First-principles data

GGA-PBEsol predicts that the (10$\bar{1}$0) Al$_{2}$CNTi$_{4}$ surface (P$\bar{3}$m1) (5.3-Å-thick slab) (remark: doubtful: it includes the strain energy of another functional's geometry) has a surface energy of 2.75 J m⁻².
GGA-PBEsol predicts that As$_{2}$Fe$_{3}$Ni (Pmn2$_{1}$) has an average volume per atom of 11.9 Å³ per atom.
PBE+D3(BJ) predicts that the (010) Al$_{3}$As$_{3}$GaSb surface (Cm) (6.1-Å-thick slab) (remark: doubtful: it includes the strain energy of another functional's geometry) has a surface energy of 0.89 J m⁻².
MACE-MPA-0 (machine-learned potential) predicts that the (100) surface of Cd2ZnSSe2 (I-4m2) (10.5 Å film) has a surface energy of 0.30 J m⁻².
GGA-PBEsol predicts that Mg$_{6}$O$_{5}$S (P2/m) has a unit-cell edge length a of 5.425 Å, a b of 3.108 Å and a unit cell dimension c of 7.626 Å.
PET-OMat-S (machine-learned potential) predicts that AlGa$_{2}$In$_{3}$P$_{6}$ (Pm) has a formation energy from the elements of -0.34 eV/atom.
r2SCAN+D3(BJ) gives a neutral Bi-on-Ti antisite (6-fold site) in NaBiTi2O6 (R3) (40-atom cell) a calculated max. energy gap near E$_{F}$ of 1.248 eV and a calculated HOMO-LUMO energy gap ΔE$_{HL}$ of 0.249 eV. Experiment gives undoped Bi0.5Na0.5TiO3 (rhombohedral perovskite, R3c) a band gap of 3.3 eV.
LDA gives Li$_{2}$O$_{5}$Si$_{2}$ (Ccc2) an average volume per atom of 11.0 Å³ per atom. Experiment gives Li2O5Si2 (Ccc2) a volume of 11.23 Å³/atom (293 K, diffraction).
rSCAN gives $\mathrm{Pb_{Li}}$ in LiO$_{3}$V (R$\bar{3}$) (25% Pb substitution) a net magnetic moment of the simulation cell (spin only) of 0.999 Bohr magnetons and a maximum local spin moment of 0.706 Bohr magnetons.
GGA-PBEsol predicts that $\mathrm{Mo_{Al}}$ in CsCl-type AlCo (substitution level 1/16) has a unit-cell edge length a of 2.836 Å, an average distance from the impurity site to the 8 nearest atoms of 2.443 Å and an atomic volume change ΔΩ/Ω$_{0}$ of 1.420 %.
AM05 gives a neutral Sn vacancy in SnGeSi6 (R3m) (32-atom cell) (remark: doubtful) a net magnetic moment of the simulation cell (spin only) of 0.500 Bohr magnetons and a maximum local spin moment of 0.045 Bohr magnetons.
rev-vdW-DF2 predicts that a 2D sheet of CuO$_{2}$Sn (P4mm) (number of layers: 2) has a cleaving energy of 0.27 J m⁻².